Simulation summary

formula; symmetry; system; method; remark; result; experimental value
Mo3ReS5Se3; P3m1; +1.6% biaxial strain in the (0001) plane; PBE+D3(BJ); -; magnetic moment 0.04 μB/atom; -
AlMoCo6; P4/mmm, #123; -; PET-OMat-S (machine-learned potential); -; formation energy -0.13 eV/atom; -
PbZrO2Se; P4mm, #99; -; PET-OMAD-S (machine-learned potential); -; volume 19.1 Å³/atom; -
TaNbO4; Pmmm, #47; [010] axis strained by +2.4%, remaining dimensions unchanged; DFT-PBEsol; -; "density of states within about 0.4 eV of the Fermi level 0.420 states/eV per atom; uniaxial stress, positive in tension 12.53 GPa"; -
In6GaAlP8; Pm, #6; -; GFN1-xTB (tight binding); -; lowest optical phonon at the zone centre (negative if imaginary) 40.08 cm⁻¹; -
β-titanium; -; -; r2SCAN+rVV10; -; "elastic constant C12 83.52 GPa; elastic constant C44 5.08 GPa; largest spin moment on one atom 1.044 μB"; -
wurtzite InSb; P63mc; +1.5% uniaxial strain along [1-100]; DFT (LDA); doubtful: differences from other cells or methods may come from unequal k-meshes, smearings or other settings; lowest optical phonon at the zone centre (negative if imaginary) 29.19 cm⁻¹; -
cubic scandium nitride; -; ε_[110] = -2.4%, uniaxial; DFT-PBEsol; without LO-TO splitting; highest zone-center phonon 343 cm-1; ScN (Fm-3m): highest zone-centre phonon = 340.7 cm⁻¹ (film, spectroscopic ellipsometry)
InGaPSb; P3m1, #156; +1% (0001) biaxial strain; DFT-PBEsol; -; "energy relative to the unstrained cell 2.074 meV/atom; mean in-plane stress, positive in tension 1.276 GPa"; -
strontium peroxide; I4/mmm, #139; -; r2SCAN+rVV10; -; lowest optical phonon at the zone centre (negative if imaginary) 129.3 cm⁻¹; -
PtSeTe; P3m1; -; PBE+D3(BJ); -; "density of states within about 0.2 eV of the Fermi level 0.332 states/eV per atom; mean Fermi velocity 5.393 10⁵ m/s; Drude plasma energy (mean over directions) 4.021 eV; Drude plasma energy (in the basal plane) 4.204 eV; Drude plasma energy (along c) 3.628 eV; resistivity times mean free path, ρλ (mean over directions) 19.76 10⁻¹⁶ Ω m²"; -
Ti12In2GaSn; P-6m2, #187; -; DFT-PBEsol; -; density of states within about 0.4 eV of the Fermi level 1.144 states/eV per atom; -
CsSc3Au2Te6; C2/m, #12; [010] axis strained by +1.5%, remaining dimensions unchanged; DFT (LDA); -; "mean distance to the nearest neighbour 2.864 Å; shortest distance from Sc to its first shell of neighbours 2.811 Å; longest distance from Sc to its first shell of neighbours 2.957 Å"; -
PdPt2NiSi4; Pm, #6; -; DFT-r2SCAN; -; density of states within about 0.2 eV of the Fermi level 0.274 states/eV per atom; -
Sc2InPAs2; P-6m2, #187; -; SevenNet-l3i5 (machine-learned potential); -; lowest optical phonon at the zone centre (negative if imaginary) -39.57 cm⁻¹; -
CaMnO2; R-3m, #166; keeping the EuMnO2 lattice; r2SCAN+rVV10; -; calculated band gap 1.80 eV; -
AlBN2; P3m1, #156; external pressure of 5 GPa; GW (G0W0 from PBE); -; calculated band gap 5.38 eV; -
CoPtNi2Si4; Pm; +0.8% uniaxial strain along [100]; SevenNet-0 (machine-learned potential); -; volume 12.9 Å³/atom; -
HZO; I4_1/a, #88; ε_[001] = -2.4%, uniaxial; DFT-PBEsol; -; electron effective mass 0.74 m_e; -
Rh6GeSi; P4/mmm, #123; -; PET-OMat-S (machine-learned potential); -; "shear modulus (Hill average) 81.88 GPa; Young's modulus (Hill average) 218.8 GPa; elastic constant C11 290.7 GPa; elastic constant C12 178.1 GPa; elastic constant C13 194.7 GPa; elastic constant C33 287.3 GPa"; -
KSbS2; R-3m; -; DFT (LDA); -; calculated band gap 0.91 eV; KSbS2 (C2/c): band gap = 1.67 eV (polycrystal, 300 K, database entry flagged as not calculated)
PZT 50/50; Pmm2, #25; initial symmetry Pmm2; SevenNet-0 (machine-learned potential); -; lowest optical phonon at the zone centre (negative if imaginary) 44.63 cm⁻¹; -
stishovite (silica); P4_2/mnm, #136; -; DFT (LDA); -; energy relative to the C2221 structure -98.59 meV/atom; -
Zr2NbV2Re; C2/m, #12; -3% (010) biaxial strain; DFT-PBEsol; -; "density of states within about 0.2 eV of the Fermi level 1.091 states/eV per atom; energy relative to the unstrained cell 26.95 meV/atom; mean in-plane stress, positive in tension -8.699 GPa"; -
Al4P3As; Amm2, #38; -; PET-OMAD-S (machine-learned potential); -; volume 21.0 Å³/atom; -
SnSi3Ge4; I-42m, #121; [001], [110] shear strain component = +2.4%; SevenNet-0 (machine-learned potential); -; lowest optical phonon at the zone centre (negative if imaginary) 85.23 cm⁻¹; -
zinc-blende mercury telluride; -; -; Stillinger-Weber (force field); without LO-TO splitting; highest zone-center phonon 171 cm-1; HgTe (zinc blende, F-43m): highest zone-centre phonon = 116 cm⁻¹ (film, 1.5 K, resonant Raman scattering)
ZrP5; Cmcm, #63; -; PBE+D3(BJ); -; formation energy -0.50 eV/atom; -
MnCoNi2; F-43m, #216; -; revPBE; -; magnetic moment 1.56 μB/atom; -
IrMn; P4/mmm, #123; ε_[110] = -1.5%, uniaxial; DFT-PBEsol; doubtful; magnetic moment 0.48 μB/atom; -
SrAl2HfO6; P4/mmm, #123; keeping the BaAl2HfO6 lattice; HSE06@PBE; -; calculated band gap 3.87 eV; -
lanthanum ferrite; R-3c, #167; R-3c symmetry prior to optimization; DFT-PBE; doubtful: it includes the strain energy of another functional's geometry; formation energy -2.34 eV/atom; LaFeO3 (Pnma): formation enthalpy = -1374 kJ/mol (298 K)